Computed values

With BLYP, we obtain for NiGd [Cmcm, orthorhombic] an E_f of -0.53 eV per atom. Experimentally, it has a formation enthalpy of -60 kJ/mol (298 K, high temperature calorimetry).

With G0W0@r2SCAN, we obtain for chalcopyrite MgSiP2 [I-42d] (on the r2SCAN structure) a calculated smallest direct band-gap energy Eg,dir of 2.40 eV. Experiment gives it a band gap of 2.03 eV (chalcopyrite, 298 K, pseudodirect, E perpendicular to c, photoconductivity).

Calculations on szomolnokite (FeSO4·H2O) [C2/c] with r2SCAN meta-GGA (remark: in its own antiferromagnetic order) yield a magnetic moment of 0.00 μ_B/atom.

Calculations on YbAs [Fm-3m] with OFR2 yield a V/N of 23.3 Å³ per atom. Experimentally, it has a volume of 23.12 Å³/atom (diffraction).

Calculations on cubic SiP2O7 [Pa-3, cubic] with vdW-DF3-opt2 yield an E_f of -2.38 eV per atom.

With MS2, we obtain for Bi12SiO20 [I23] a modulus of elasticity in shear (isotropic) of 33.4 GPa, a Young's modulus (isotropic average) of 85.2 GPa, a ν (polycrystalline) of 0.277, a single-crystal elastic constant C11 of 129 GPa, a single-crystal elastic constant C12 of 31.1 GPa and a single-crystal elastic constant C13 of 31.1 GPa. In the lab, Bi12SiO20 (I23) shows a shear modulus of 33 GPa, a Young's modulus of 84 GPa, a Poisson's ratio of 0.28, a C11 of 129.8 GPa (cubic, single crystal, 298 K) and a C12 of 29.4 GPa (sillenite).

Calculations on LaIr3 [R-3m] with PBE+D3 yield a V/N of 18.3 Å³ per atom.

Calculations on rock-salt NiO with rVV10 yield a longitudinal elastic wave velocity of 6.70 km/s, a transverse speed of sound of 3.42 km/s and a θ_Debye of 536 K. Experimentally, it has a longitudinal speed of sound of 6.6 km/s (293 K), a transverse speed of sound of 3.68 km/s (293 K) and a Debye temperature of 595 K (NaCl structure, calorimetric).